With DFT-PBEsol, we obtain for rutile VO2 in P42/mnm (spins up-down-up-down) a mean nearest-neighbour distance of 1.907 angstrom.
Calculations on CuCNS in P63mc (-2.4% uniaxial strain along [1-100]) with WC yield a calculated minimum direct band gap of 2.265 eV. In experiments on CuCNS (rhombohedral beta-CuCNS, R3m), the smallest direct gap is 3.84 eV (film, UV-vis absorption).
Calculations on BaGeAs2O8 in C2/m with PET-OMAD-S+D3(BJ) (machine-learned potential) yield an average volume per atom of 13.7 Å³/atom.
With DFT (r2SCAN), we obtain for WPtNi2Al4 in R3m an average volume per atom of 13.3 Å³/atom.
With DFT-PBEsol, we obtain for CaTe2O5 in C2/c an orientationally averaged effective hole mass (harmonic average) of 2.200 m_0.
With TASK, we obtain for Rb3OsS4 in I4/mmm an electronic density of states near the Fermi level (within about 0.2 eV) of 0.588 states/eV per atom, a spin polarization near the Fermi level of 88.63 % and a largest atomic spin magnetic moment of 0.932 μB.
With DFT-PBEsol, we obtain for Ti5WRu4 in P4/mmm an a-axis length of 3.052 angstrom, a unit-cell edge length c of 15.46 angstrom, a theoretical density of 9.537 g/cm^3 and a mean nearest-neighbour distance of 2.645 angstrom.
With rVV10, we obtain for In2AsP in P4/mmm (remark: doubtful) a ⟨vF⟩ of 6.337 10⁵ m/s.
Calculations on AuGaSe2 in R-3m with PET-OMAD-S (machine-learned potential) yield a wavenumber of the lowest-lying optical phonon at the Brillouin zone centre (negative if imaginary) of 55.13 cm-1.
Calculations on Cd5Zn2S6Se in R3m (-2% uniaxial strain along [0001]) with DFT (r2SCAN) yield an orientationally averaged effective hole mass (harmonic average) of 0.382 m_0, an energy relative to the unstrained structure of 2.616 meV/atom and a σ (uniaxial, tension positive) of -1.583 GPa.
With DFT (LDA), we obtain for RaCrS2 in P4/nmm (ISPIN = 1) an electronic density of states near the Fermi level (within about 0.4 eV) of 1.550 states/eV per atom.
Calculations on Ti2VSi3 in Amm2 ((010) in-plane biaxial strain of -0.5%) with DFT (r2SCAN) yield an electronic density of states near the Fermi level (within about 0.2 eV) of 0.565 states/eV per atom, an energy relative to the unstrained structure of 0.645 meV/atom and an avg. in-plane stress (+ = tension) of -1.153 GPa.
With DFT (LDA), we obtain for AuInGeSe2S2 in C2 (remark: doubtful) an orientationally averaged effective hole mass (harmonic average) of 1.260 m_0.
Calculations on AgI3 in R-3m (under an applied pressure of 6 GPa) with vdW-DF2 yield a calculated E_gap of 0.00 eV.
Calculations on RhCo7 in Fm-3m ((001) in-plane biaxial strain of +3%) with DFT-PBEsol yield an electronic density of states near the Fermi level (within about 0.2 eV) of 1.257 states/eV per atom, a spin polarization near the Fermi level of -62.96 %, a largest atomic spin magnetic moment of 1.794 μB, a magnetocrystalline anisotropy energy (MAE, easy axis positive) of -0.102 meV/atom, a magnetocrystalline anisotropy energy density (positive for an easy axis) of -1.462 MJ/m³ and an atomic orbital magnetic moment (most magnetic element) of 0.072 μB.
With DFT-PBEsol, we obtain for NaGeSb in P63mc a ΔEf of -0.18 eV per atom.
With DFT (r2SCAN), we obtain for CoPdAu2In in P3m1 (+2% uniaxial strain along [0001], other dimensions held) a mean nearest-neighbour distance of 2.691 angstrom, a minimum first-shell coordination distance d_min of Au of 2.590 angstrom and a distance from Au to its farthest first-shell neighbor of 2.966 angstrom.
With DFT (r2SCAN), we obtain for Hf3Ti3CoSb2 in P-62m a calculated E_gap of 0.00 eV.
With PET-OMat-S (machine-learned potential), we obtain for Mg2ZrAu in I4/mmm an average volume per atom of 20.3 Å³/atom.
Calculations on CuAg5 in Cmmm ((001) in-plane biaxial strain of +1.5%) with DFT (r2SCAN) yield an energy relative to the unstrained structure of 1.344 meV/atom and an avg. in-plane stress (+ = tension) of 0.746 GPa.
With DFT (r2SCAN), we obtain for Zr6CAs in R-3 a theoretical density of 6.501 g/cm^3, a mean nearest-neighbour distance of 2.351 angstrom, an a-axis length of 8.596 angstrom, a unit-cell edge length c of 7.595 angstrom and an As-site bond length averaged over the 12 nearest neighbours of 3.165 angstrom.
With DFT (LDA), we obtain for InGaAl4Bi4P2 in Cm an average volume per atom of 27.6 Å³/atom.
Calculations on SiO2 in P6322 (under uniaxial strain of -1.6% in the [11-20] direction) with DFT-PBEsol yield an average volume per atom of 15.7 Å³/atom. Measurements on unstrained SiO2 (P3221) find a volume of 13.03 Å³/atom (diffraction).
Calculations on Be2Cd3SSe4 in I-4m2 with mBJ yield a calculated minimum direct band gap of 2.158 eV.